Simulation summary

Q: What does DFT (r2SCAN) give for IrGaMgO5 (P-1)?
A: The maximum magnetic moment on an individual atom is 0.72 μB, the spontaneous magnetization is 0.00 T and the energy of the lowest non-ferromagnetic order relative to the ferromagnetic state is -26.5 meV per magnetic atom.

Task: estimate the DFT (r2SCAN) result for Mn4Si3 (I-43d).
Answer: volumetric mass density 5.41 g cm⁻³, energy above the convex hull of competing phases 198 meV per atom, cohesive energy of the solid 4.01 eV per atom and density of states at the Fermi level 0.51 per eV per atom

Task: estimate the DFT (r2SCAN) result for GaZn2MgN3 (Cm).
Answer: net magnetization 0.00 μB per atom

When GaAs0.6P0.4 (alloy, F-43m) is measured, the band gap is 1.91 eV (300 K).
Task: estimate the HSE06, with r²SCAN's spin-orbit correction result for Ga5As3P2 (Cmc2_1).
Answer: calculated absorber band gap in the cell 1.59 eV

Q: What does DFT (r2SCAN) give for GaZnCr4C2 (P6_3/mmc)?
A: The K0 is 135 GPa.

Q: What does DFT (r2SCAN) give for the CoLi3H6(20-1) surface (C2/m) (ISPIN = 1)?
A: The surface energy σ is 0.48 J m-2.

Q: What does DFT (r2SCAN) give for the Fe2GeO5(210) surface (Pmc2_1) (remark: perhaps lowered by a distortion)?
A: The surface energy σ is 1.06 J m-2.

Task: estimate the r²SCAN+U result for CoMgCuO3 (C2).
Answer: volumetric mass density 5.62 g cm⁻³ and energy above the convex hull of competing phases 45 meV per atom

Task: estimate the DFT (r2SCAN) result for ReCN (P-6m2).
Answer: enthalpy of formation 0.14 eV per atom

Q: What does DFT (r2SCAN) give for Ba3SrCu2Se4 (P1)?
A: The average volume per atom is 30.7 Å^3/atom.

Task: estimate the hybrid DFT (HSE06) result for Zn4O2NF (I-4).
Answer: calculated E_gap 2.13 eV

Q: What does hybrid DFT (HSE06) give for SrBi5O9 (P1)?
A: The calculated Eg^dir is 1.60 eV.

Task: estimate the r²SCAN+U result for Sr2NiRhO6 (I4/m).
Answer: volumetric mass density 5.99 g cm⁻³ and energy above the convex hull of competing phases -3 meV per atom

Q: What does DFT (r2SCAN) give for kagome metal Bi5Ti3Cs?
A: The volumetric mass density is 7.72 g cm⁻³, the energy above the convex hull of competing phases is -57 meV per atom, the cohesive energy of the solid is 3.29 eV per atom and the density of states at the Fermi level is 0.53 per eV per atom.

Q: What does DFT (r2SCAN) give for Mg5Zn2NiTe8 (Imm2)?
A: The average volume per atom is 31.5 Å^3/atom.

Task: estimate the DFT (r2SCAN) result for Ti3Si (Pm-3n) (remark: the magnetic order is undecided).
Answer: net magnetization 0.00 μB per atom

Task: estimate the DFT (r2SCAN) result for Cu6ZnO8 (Fm-3m) (remark: the magnetic order is undecided).
Answer: maximum magnetic moment on an individual atom 0.46 μB, spontaneous magnetization 0.12 T, magnitude of the spin polarisation P at the Fermi energy 51 % and energy of the lowest non-ferromagnetic order relative to the ferromagnetic state -10 meV per magnetic atom

Q: What does DFT (r2SCAN) give for Ti3BC2 (Cmcm)?
A: The calculated E_gap is 0.00 eV.

Q: What does r²SCAN+DMFT at 600 K give for SnCu2O4 (I4_1/amd) (double counting: following, bands: r2scan, kelvin: 600)?
A: The relative DMFT spectral weight of the magnetic ions at the poorer gap edge (taken as 0 for no gap or a gap set by a wide band) is 0.00 %.

Q: What does DFT (r2SCAN) give for LiB3O2N2 (P-4m2)?
A: The enthalpy of formation is -1.85 eV per atom.

Task: estimate the hybrid DFT (HSE06) result for TiCuK2O4 (P-4n2).
Answer: calculated E_gap 3.70 eV

Task: estimate the r²SCAN+U result for Ge3MoO6 (R-3).
Answer: calculated E_gap 2.38 eV

Task: estimate the r²SCAN+rVV10 result for BiFr2H (I4mm).
Answer: K0 9 GPa

Task: estimate the DFT (r2SCAN) result for Co5Si3 (I4/mcm).
Answer: net magnetization 0.59 μB per atom

Task: estimate the r²SCAN+U result for ammonium copper trifluoride (NH4CuF3) (Fdd2).
Answer: average volume per atom 8.7 Å^3/atom

Task: estimate the DFT (r2SCAN) result for the TiCaSrGeO6(210) surface (Pc).
Answer: surface energy σ 1.18 J m-2

Task: estimate the r²SCAN+rVV10 result for the ZnAuPtY(110) surface (F-43m).
Answer: work function 3.92 eV

Q: What does DFT (r2SCAN) give for RhScSrS4 (P2_1/m)?
A: The average volume per atom is 22.4 Å^3/atom.

Task: estimate the DFT (r2SCAN) result for CoPd2Te2 (Ibam).
Answer: enthalpy of formation -0.23 eV per atom

Q: What does DFT (r2SCAN) give for Ni7S16 (R-3) (remark: the magnetic order is undecided)?
A: The maximum magnetic moment on an individual atom is 1.21 μB, the spontaneous magnetization is 0.06 T and the magnitude of the spin polarisation P at the Fermi energy is 61 %.

Q: What does DFT (r2SCAN) give for MnLiTe2 (P-31m)?
A: The volumetric mass density is 5.63 g cm⁻³, the cohesive energy of the solid is 3.02 eV per atom and the density of states at the Fermi level is 0.351 per eV per atom.

Task: estimate the DFT (PBEsol) result for Ni2CoV3Si3 (Amm2).
Answer: volumetric mass density 6.44 g cm⁻³, energy above the convex hull of competing phases 42 meV per atom and density of states at the Fermi level 0.75 per eV per atom